DFT results

Zn3S2Se (P6_3mc, #186), neutral point defect V_Se, 48-atom supercell
functional: DD-r2SCANH
calculated largest eigenvalue gap in the neighborhood of the Fermi level: 2.470 eV
calculated gap between the highest occupied and lowest unoccupied levels: 2.470 eV

HgCd5SeTe5 (P3m1, #156)
functional: HSE06
calculated largest eigenvalue gap in the neighborhood of the Fermi level: 0.890 eV
calculated gap between the highest occupied and lowest unoccupied levels: 0.890 eV

MgCd5S6 (P3m1), Se substituting for S (site 2 of 6), 1 in 18
functional: DD-PBE0
calculated largest eigenvalue gap in the neighborhood of the Fermi level: 2.621 eV
calculated gap between the highest occupied and lowest unoccupied levels: 2.621 eV

HgBr2 (P-3m1), neutral Cu interstitial, 27-atom cell
functional: rev-vdW-DF2
remark: doubtful: the moment doesn't fit the electron count, so bands are partly filled on this k-mesh
calculated largest eigenvalue gap in the neighborhood of the Fermi level: 0.682 eV
calculated gap between the highest occupied and lowest unoccupied levels: 0.000 eV
measured: undoped HgBr2 (Cmc21): band gap 3.6 eV (diffuse reflectance)

PtMgO3 (R3c, #161), point defect Cu_Mg, 1/8 substitution
functional: DD-RSH-CAM
remark: doubtful
calculated largest eigenvalue gap in the neighborhood of the Fermi level: 2.957 eV

HfS2, Ti substituting for Hf in a sheet, 11.1% Ti
functional: HSE06
calculated largest eigenvalue gap in the neighborhood of the Fermi level: 1.927 eV
calculated gap between the highest occupied and lowest unoccupied levels: 1.927 eV

CuSr2F6 (Cmce, #64), point defect Al_Cu, 1/4 substitution
functional: HSE06
remark: doubtful
calculated largest eigenvalue gap in the neighborhood of the Fermi level: 2.359 eV

LiNbO3-type TiMgO3, point defect Fe_Mg, 1/8 substitution
functional: HSE06
remark: doubtful
calculated largest eigenvalue gap in the neighborhood of the Fermi level: 2.155 eV
measured: undoped TiMgO3 (R-3): band gap 3.7 eV (298 K)